- Mn-Fe-Ni compound Mn6FeNi (No. 200): SevenNet-l3i5 (machine-learned potential) softest optical mode frequency at q = 0 (negative if unstable) 136.3 cm-1
- ordered Sr0.5Ca0.5Te (No. 166): DFT-LDA softest optical mode frequency at q = 0 (negative if unstable) 91.69 cm-1, average ε∞ 6.777, mean long-wavelength refractive index 2.603, birefringence Δn (ne − no) 0.006
- NaSr2SiI (P4mm), +2% uniaxial strain along [001], other dimensions held: PET-OMat-S (machine-learned potential) softest optical mode frequency at q = 0 (negative if unstable) 42.58 cm-1
- Al4As3Sb (R3m): PET-OMAD-S (machine-learned potential) softest optical mode frequency at q = 0 (negative if unstable) 47.09 cm-1
- α-quartz GeO2, at p = 3 GPa: PET-OMat-S (machine-learned potential) softest optical mode frequency at q = 0 (negative if unstable) 116.8 cm-1
- In2Al2BN5 (No. 160): PET-MAD-S 1.6 (machine-learned potential) softest optical mode frequency at q = 0 (negative if unstable) 30.79 cm-1
- C, 2D sheet, under an in-plane biaxial strain of +3.2%: DFT (PBE) softest optical mode frequency at q = 0 (negative if unstable) 866.8 cm-1
- cubic BaTiO3 (Pm-3m): DFT (PBE) softest optical mode frequency at q = 0 (negative if unstable) -246.7 cm-1
- In2AlSbAs2 (No. 119), (001) in-plane biaxial strain of -2%: PET-OMat-S (machine-learned potential) softest optical mode frequency at q = 0 (negative if unstable) 40.23 cm-1
- GeSb2Se2Te2, 2D sheet, -1.5% uniaxial strain along the shortest lattice vector: rVV10 softest optical mode frequency at q = 0 (negative if unstable) 28.03 cm-1
- Si2N2O (No. 36), (100) in-plane biaxial strain of +3%: DFT (PBEsol) softest optical mode frequency at q = 0 (negative if unstable) 144.9 cm-1, average ε∞ 3.393, mean long-wavelength refractive index 1.842 [lab value: unstrained Si2N2O (Cmc21): refractive index 1.74 (at 589 nm, least principal value)]
- wurtzite CdTe (P63mc): PBE+D3 softest optical mode frequency at q = 0 (negative if unstable) 14.45 cm-1
- zirconium sulfide (ZrS3) (No. 11), (001) in-plane biaxial strain of +1%: rVV10 softest optical mode frequency at q = 0 (negative if unstable) 76.06 cm-1
- NiZnInP (P3m1): DFT (PBE) softest optical mode frequency at q = 0 (negative if unstable) 43.69 cm-1
- tantalum vanadium nitride (TaVN2) (No. 25): DFT (PBE) softest optical mode frequency at q = 0 (negative if unstable) 236.2 cm-1
- cesium oxide (CsO) (No. 71), at p = 1 GPa: DFT-LDA softest optical mode frequency at q = 0 (negative if unstable) 81.24 cm-1